According to rigid-ion Morse (force field), Mg2SnGeO6 (space group Cm) (-1.6% biaxial strain in the (100) plane) has a strain energy Es of 3.898 meV/atom and a mean in-plane stress (negative in compression) of -3.333 GPa.

At the DFT (r2SCAN) level, Cd5S2Se2Te (space group I-4m2) shows an atomic volume of 29 Å³/atom.

According to DFT-PBE, Ti2HfMoC4 (space group P2/m) has an atomic volume of 11 Å³/atom.

According to PBE+D3, AlIn2As2Sb (space group #44) has an atomic volume of 29 Å³/atom.

According to PBE+D3(BJ), Sn2S3Se (space group #156) (biaxial ε∥ = -3.6%, (0001) plane) has a strain component in the direction normal to (0001) of 2.602 %.

According to PBE+U, RhRuEu2Ge2 (space group #26) has an atomic volume of 20 Å³/atom.

According to non-SCC DFTB (tight binding), 4H-SiC (+2.4% biaxial strain parallel to (0001), zero out-of-plane strain) has a strain energy Es of 17.41 meV/atom and a mean in-plane stress (negative in compression) of 9.738 GPa.

At the hybrid DFT (HSE06) level, tetragonal Ruddlesden-Popper Hf2Sr3O7 shows a calculated minimum direct energy gap of 5.479 eV.

At the DFT-PBEsol level, a sheet of HfTiS6 (+2% biaxial strain in its plane) shows a calculated minimum direct energy gap of 0.590 eV.

At the DFT (r2SCAN) level, L12 AuCu3 (space group Pm-3m) (+3% uniaxial strain along [001]) shows an atomic volume of 13 Å³/atom. Experiment gives unstrained AuCu3 (Pm-3m) a volume of 13.08 Å³/atom (diffraction).

At the PET-MAD-S 1.6+D3(BJ) (machine-learned potential) level, HgPSe3 (space group #12) (biaxial ε∥ = -1%, (001) plane) shows a strain energy Es of 1.413 meV/atom and a mean in-plane stress (negative in compression) of -0.901 GPa.

According to LAK, SiGe5Sb8 (space group #6) (remark: doubtful: it includes the strain energy of another functional's geometry) has a heat of formation of 0.4 eV atom⁻¹.

At the PBE+D3(BJ) level, Pt2Te3 (space group #166) shows an atomic volume of 23 Å³/atom. Measurements on it find a volume of 23.54 Å³/atom (diffraction).

According to DFT (LDA), VSeTe (space group #164) (ordered P-3m1 structure with 25% unlike-atom pairs) has an atomic volume of 22 Å³/atom.

According to PBE+D3(BJ), Ga2AlBAs4 (space group Pm) (+1.5% uniaxial strain along [100]) has a calculated minimum direct energy gap of 0.694 eV.

At the DFT-PBEsol level, AlGaPSb (space group #25) (remark: doubtful: the gap is so narrow that the bands may be inverted) shows a hole eff. mass (directional harmonic avg.) of 0.148 m_e.

At the DFT-PBEsol level, AlN (space group P63mc) (on the lattice of NbN) (remark: without LO-TO splitting) shows a highest Γ-point phonon frequency of 659 cm-1. In experiments on AlN (F-43m), the highest zone-centre phonon is 646 cm⁻¹ (film, infrared spectroscopic ellipsometry).

At the DFT (LDA) level, a 2D form of In2SeS shows a lowest Γ-point phonon frequency excluding acoustic modes (imaginary reported as negative) of 40.12 cm-1.

According to mBJ, SnCdSiGeO7 (space group #1) (ε_[010] = +1.2%, uniaxial) (remark: doubtful) has a hole eff. mass (directional harmonic avg.) of 2.323 m_e.

According to SevenNet-0+D3(BJ) (machine-learned potential), SnSiO4 (space group #65) has an atomic volume of 10 Å³/atom.

According to GLLB-SC, ZnMgSe2 (space group #8) (ε_[001] = +2.4%, uniaxial) has an average electron effective mass of 0.18 m_e.

According to revPBE+D3(BJ), GaInN2 (space group #115) has a lowest Γ-point phonon frequency excluding acoustic modes (imaginary reported as negative) of 141.2 cm-1.

At the PBE+D3(BJ) level, MoWSe4 (space group #51) (biaxial ε∥ = +0.5%, (001) plane) shows a distance from molybdenum to the furthest atom in its first coordination sphere of 2.531 Å and a strain component in the direction normal to (001) of -0.132 %.

According to PW91, CoRh (space group #164) has a N(E) within ~0.2 eV of EF of 1.417 states/eV per atom, a spin polarization ratio near the Fermi energy of -20.95 % and a max. atomic spin moment ms of 1.703 Bohr magnetons.

According to revPBE+D3(BJ), Al5Cu3 (space group #6) (biaxial ε∥ = -3.6%, (001) plane) has a N(E) within ~0.2 eV of EF of 0.272 states/eV per atom.

At the DFT-PBE level, CoAg3Cu2 (space group P4mm) (at 1.5 GPa) shows a cell length a of 2.795 Å, a c of 11.19 Å, a mass per unit volume of 9.686 g/cc and a ⟨dNN⟩ of 2.622 Å.

According to DFT-PBE, TiB (space group #123) has a N(E) within ~0.4 eV of EF of 0.570 states/eV per atom.

At the DFT (r2SCAN) level, AlGa5N6 (space group #156) (-3.6% biaxial strain parallel to (10-10), zero out-of-plane strain) shows a lowest Γ-point phonon frequency excluding acoustic modes (imaginary reported as negative) of 78.59 cm-1, a direction-averaged optical dielectric constant of 4.957 and a directionally averaged long-wavelength refractive index of 2.226.

At the hybrid DFT (HSE06) level, InSc2N3 (space group #164) shows a calculated minimum direct energy gap of 3.372 eV.

At the DFT-PBEsol level, CdPtAgGa (space group F-43m) shows a heat of formation of -0.1 eV atom⁻¹.

According to HSE06@PBE, SnSi4C5 (space group P3m1) (-1% uniaxial strain along [0001]) has a calculated minimum direct energy gap of 3.596 eV.

According to DFT-PBEsol, CdMg3O4 (space group #221) (at p = 6 GPa) has a static dielectric constant ε0 of 16.